Computed values

AM05 gives O substituting for N in Ti4CN [I-4m2] (1 in 5) (remark: doubtful: it includes the strain energy of another functional's geometry) a substitution energy of -1.47 eV.
revPBE gives Ruddlesden-Popper Ba₂SnO₄ (remark: doubtful: it includes the strain energy of another functional's geometry) an enthalpy of formation of -2.15 eV/atom.
AM05 gives Zr₂CSe [R-3m] (remark: doubtful) a near-Fermi-level density of states (DOS, window half-width ≈ 0.4 eV) of 0.311 states/eV per atom.
DFT-r2SCAN gives TiGeSi(010) [P2₁/c] (slab thickness = 9.8 Å) a computed bandgap of 0.00 eV.
Experimentally, BP (F-43m) has a density of 2.9 g/cm³. rev-vdW-DF2 gives BP [P-6m2] a unit-cell parameter a of 3.213 Å, a c-axis lattice parameter of 7.112 Å, a mass density of 2.183 g/cm³, a mean nearest-neighbour distance of 1.855 Å and a mean interlayer spacing ⟨d⟩ of 3.556 Å.
HSE06@PBE gives ordered Mg₀.₅Hg₀.₅Se(11-20) [R3m] (slab thickness = 10.7 Å) an E_vac − E_VBM of 6.21 eV.
DFT (LDA) gives V₃B₄(100) [Immm] (slab thickness = 5.9 Å) a near-Fermi-level density of states (DOS, window half-width ≈ 0.2 eV) of 0.539 states/eV per atom.
DFT-r2SCAN gives TaN [P-62m] a near-Fermi-level density of states (DOS, window half-width ≈ 0.2 eV) of 0.087 states/eV per atom.
rev-vdW-DF2 predicts that rutile-type MgH₂(001) (slab thickness = 12.0 Å) has an E_vac − E_VBM of 5.62 eV.
DFT-PBEsol gives a neutral fluorine-site vacancy (V_F) in LiPF₆ [R-3] (32-atom supercell, +3% in-plane biaxial strain, (0001)-oriented in the ordered crystal's frame) a net μ_spin per cell of 1 μB and a largest single-site spin moment (m_max) of 0.296 μB.
DFT-r2SCAN gives an ultrathin sheet of Hf₂ZrS₄Se₂ [C2/m] (2-layer-thick film) a reciprocal of the direction-averaged inverse hole effective mass of 0.243 m_0.
DFT-r2SCAN predicts that Y3NiPd2Al3 [P-6] has an enthalpy of formation of -0.80 eV/atom.
DFT-r2SCAN predicts that ordered Mg₀.₅CdZn₀.₅SO(110) [Amm2] (slab thickness = 7.0 Å) (remark: doubtful: it includes the strain energy of another functional's geometry) has a surface energy γ of 0.77 J/m².
PW91 predicts that ReCoP(010) [Pnma] (slab thickness = 3.8 Å) (remark: doubtful: it includes the strain energy of another functional's geometry) has a surface energy γ of 2.18 J/m².
DFT-PBE gives Sn₃Ge₄Si₂C [Cm] a near-Fermi-level density of states (DOS, window half-width ≈ 0.4 eV) of 0.084 states/eV per atom and a ΔH_mix relative to Sn₃Ge₄Si₃ (Cm) and Sn₃Ge₄C₃ (Cm) of 17.48 meV per atom.
DFT-PBE predicts that an ultrathin sheet of Bi₂Te₂S (remark: doubtful) has a reciprocal of the direction-averaged inverse hole effective mass of 0.356 m_0.
DFT-PBEsol predicts that the (11-20) surface of GaAl2N3 [P3m1] (7.8 Å film) has a mean nearest-neighbour distance of 1.852 Å, a z_max − z_min of the slab's atomic positions of 6.425 Å and a shortest interatomic distance d_min of 1.784 Å.
Measurements on In2O3 (R-3c) find a band gap of 3.0 eV (corundum type, approximate). PBE0@PBE predicts that corundum-type In₂O₃ has a computed bandgap of 3.18 eV.
DFT-PBE gives a neutral zinc-site vacancy (V_Zn) (site 1 of 3) in ordered Mg₀.₂₅Zn₀.₇₅O [P3m1] (32-atom supercell) (remark: doubtful: the moment doesn't fit the electron count, so bands are partly filled on this k-mesh) a net μ_spin per cell of 1.75 μB and a largest single-site spin moment (m_max) of 0.359 μB.
In experiments on GeS (Pnma), the band gap is 1.6 eV (nanostructure, 60 layers, absorption edge). PBE0@PBE predicts that an ultrathin sheet of orthorhombic GeS (3-layer-thick film) has a computed bandgap of 2.58 eV.
PBE+D3 predicts that a tellurium substitutional on antimony (Te_Sb) in ordered AlAs₀.₆Sb₀.₄ [C2] (substitution level 1/6) has a computed largest eigenvalue gap in the neighborhood of the Fermi level of 1.348 eV and a computed occupied-unoccupied gap of 0.000 eV.
DFT-PBEsol predicts that the (010) surface of YSc2N3 [Immm] (9.3 Å film) has an E_vac − E_VBM of 3.36 eV.
optB88-vdW gives a neutral As vacancy (site 1 of 2) in Ga4As3Sb [Amm2] (32-atom cell, from the pure elements) (remark: doubtful: it includes the strain energy of another functional's geometry) an energy of formation of 1.96 eV.
PET-MAD-S 1.6 (machine-learned potential) gives the (11-20) surface of BiSbTe [P3m1] (6.6 Å film) a surface energy γ of 0.32 J/m².